formula & space group & case & functional & atomic volume [Å³ per atom] & observed \\
\hline
NiCoC2 & Pm & - & GGA-PBEsol & 7.7 & - \\
CaGeP2O8 & C2/c & - & r2SCAN-L & 11.5 & volume 11.48 Å³/atom (293 K, diffraction) \\
MoS2 & P-6m2 & +1.5% isotropic strain within the (0001) plane & PET-OMat-S+D3(BJ) (machine-learned potential) & 18.3 & unstrained MoS2 (R3m): volume 17.61 Å³/atom (diffraction) \\
CdGeO3 & R-3c & - & GGA-PBEsol & 10.4 & CdGeO3 (C2/c): volume 12.98 Å³/atom (diffraction) \\
Zn2SSe & I41/amd & - & r²SCAN & 17.5 & - \\
TiTaCo2Al4 & Pmm2 & -0.75% biaxial strain in the (010) plane & GGA-PBEsol & 13.8 & - \\
AuGaSTe & Cc & - & HSE & 26.9 & - \\
Pb2BaTe3 & P-3m1 & - & GGA-PBEsol & 36.1 & - \\